Computed values

- WCrO4 [P-421m], -1.5% biaxial strain in the (110) plane: PBEsol density of states within about 0.4 eV of the Fermi level 0.165 states/eV per atom, largest spin moment on one atom 1.225 μB, energy relative to the unstrained cell 10.31 meV/atom, mean in-plane stress, positive in tension -10.45 GPa
- IrMoO5 [Pmma], +2.4% shear strain between [001] and [010]: PBEsol density of states within about 0.4 eV of the Fermi level 0.362 states/eV per atom, energy relative to the unstrained cell 1.396 meV/atom, shear stress 1.633 GPa
- WSeTe [Pm], -1% biaxial strain parallel to (001): optB88-vdW density of states within about 0.4 eV of the Fermi level 0.273 states/eV per atom, energy relative to the unstrained cell 2.613 meV/atom, mean in-plane stress, positive in tension -1.837 GPa
- Ni3CoFe2B6 [Amm2], -2.25% (010) biaxial strain, out-of-plane dimension fixed: PBEsol density of states within about 0.4 eV of the Fermi level 0.486 states/eV per atom, spin polarisation near the Fermi level -12.34 %, largest spin moment on one atom 0.855 μB, energy relative to the unstrained cell 18.20 meV/atom, mean in-plane stress, positive in tension -17.28 GPa
- TiWMoRuO8 [Pm], keeping the HfMoWTiO8 lattice: PBE density of states within about 0.4 eV of the Fermi level 0.477 states/eV per atom
- Th3Au4 [R-3]: r2SCAN density of states within about 0.4 eV of the Fermi level 0.884 states/eV per atom
- NdMg [P4/mmm], +1% biaxial strain parallel to (001): PBEsol density of states within about 0.4 eV of the Fermi level 3.560 states/eV per atom, largest spin moment on one atom 3.257 μB [expt.: NdMg (Pm-3m): ordered moment = 2.56 μB (for Nd, give or take 0.1, at 1.6 K, by neutron diffraction, on a powder)]
- Al3Mo4Sc2C3 [Cmcm], +0.8% biaxial strain parallel to (001): PBE density of states within about 0.4 eV of the Fermi level 0.591 states/eV per atom, energy relative to the unstrained cell 1.361 meV/atom, mean in-plane stress, positive in tension 2.172 GPa